With LDA+U, we obtain for Lu2VAsO8 (I-4m2) a volume of 12.2 Å³ per atom.
With r2SCAN, we obtain for lithium gallate (I-42d) a volume of 10.8 Å³ per atom. As measured, LiGaO2 (Pna21) has a volume of 10.75 Å³/atom (diffraction).